DFT results

triclinic Al(OH)3 (alumina trihydrate) (space group P1) / r²SCAN+rVV10 / V/N: 7.3 Å³/atom [expt.: Al(OH)3 (P21/c): volume = 7.64 Å³/atom (diffraction)]
RhAsTe (space group Pmn21) / r²SCAN+rVV10 / magnetization M: 0.00 μ_B/atom
hexagonal CaCuBi (space group P63mc) / DFT-PBE / magnetization M: 0.00 μ_B/atom
hexagonal Zr3C2N (space group P63/mmc) / DFT (r2SCAN) / bulk modulus: 233 GPa